DFT results

Within DFT-PBEsol, ScTi2V (space group Pmm2) (remark: doubtful: it includes the strain energy of another functional's geometry) is found to have a formation energy per atom of 0.18 eV atom⁻¹. Within DFT-PBE, C15 HfZn2 (remark: doubtful: it includes the strain energy of another functional's geometry) is found to have a formation energy per atom of -0.20 eV atom⁻¹. Y4Ga3AlN8 (space group P3m1) was studied in DFT (LDA) (remark: doubtful: it includes the strain energy of another functional's geometry), where its formation energy per atom equals -1.29 eV atom⁻¹. Sc2CuSnN4 (space group P-6m2) was studied in LAK (remark: doubtful: it includes the strain energy of another functional's geometry), where its formation energy per atom equals -0.62 eV atom⁻¹. ordered In0.25Ga0.5Al0.25P (space group R3m) was studied in MACE-MPA-0 (machine-learned potential), where its formation energy per atom equals -0.40 eV atom⁻¹. Within DFT (r2SCAN), WFe2B3 (space group Cmcm) (remark: doubtful: it includes the strain energy of another functional's geometry) is found to have a formation energy per atom of -0.11 eV atom⁻¹. Experiment gives GaS (P63/mmc) a formation enthalpy of -50 kcal/mol (298 K). GaS (space group R3m) was studied in PBE+D3(BJ), where its formation energy per atom equals -0.73 eV atom⁻¹. Ge2AlTaO6 (space group P4/mmm) was studied in DFT-PBE, where its formation energy per atom equals -1.93 eV atom⁻¹. Within BLYP, HfNbC2 (space group Fd-3m) (remark: doubtful: it includes the strain energy of another functional's geometry) is found to have a formation energy per atom of -0.88 eV atom⁻¹. Within r2SCAN+rVV10, ordered Mo0.5W0.5 (space group P4/mmm) is found to have a formation energy per atom of 0.40 eV atom⁻¹. Within DFT-PBE, RuPdNi2Ge4 (space group Pm) (remark: doubtful: it includes the strain energy of another functional's geometry) is found to have a formation energy per atom of -0.29 eV atom⁻¹. Pb3Si3N8 (space group Pm) was studied in DFT-PBEsol (remark: doubtful: it includes the strain energy of another functional's geometry), where its formation energy per atom equals 0.09 eV atom⁻¹. Experimentally, CuInS2 (I-42d) has a formation enthalpy of -0.5744 eV/atom. chalcopyrite CuInS2 (space group I-42d) was studied in PBE+D3, where its formation energy per atom equals -0.60 eV atom⁻¹. InAl2P2As (space group P3m1) was studied in PET-MAD-S 1.6 (machine-learned potential), where its formation energy per atom equals -0.57 eV atom⁻¹. Within DFT-PBE, MgZn2S3 (space group P3m1) is found to have a formation energy per atom of -1.02 eV atom⁻¹. La4AgGaO8 (space group C2/m) was studied in SevenNet-0+D3(BJ) (machine-learned potential), where its formation energy per atom equals -2.78 eV atom⁻¹. YCl (space group R-3m) was studied in PBE+D3(BJ), where its formation energy per atom equals -1.56 eV atom⁻¹. Experimentally, LaIn3 (Pm-3m) has a formation enthalpy of -209 kJ/mol (AuCu3 type, 298 K, calorimetry). Within DFT-PBEsol, LaIn3 (space group Pm-3m) is found to have a formation energy per atom of -0.53 eV atom⁻¹. ZrWN2 (space group P3m1) was studied in DFT-PBE, where its formation energy per atom equals -0.72 eV atom⁻¹. TiMoAl4 (space group Amm2) was studied in PET-MAD-S 1.6 (machine-learned potential), where its formation energy per atom equals -0.35 eV atom⁻¹. Within vdW-DF, TiWO5 (space group I4mm) is found to have a formation energy per atom of -2.58 eV atom⁻¹. Within DFT (r2SCAN), VNbSe4 (space group P2_1/c) (spins ferromagnetic) (remark: doubtful: it includes the strain energy of another functional's geometry) is found to have a formation energy per atom of -0.78 eV atom⁻¹. Hg6SSe3Te2 (space group P3m1) was studied in PET-OMat-S+D3(BJ) (machine-learned potential), where its formation energy per atom equals -0.12 eV atom⁻¹. Within DFT (LDA), W3VS7Se (space group P3m1) (remark: doubtful: it includes the strain energy of another functional's geometry) is found to have a formation energy per atom of -0.98 eV atom⁻¹.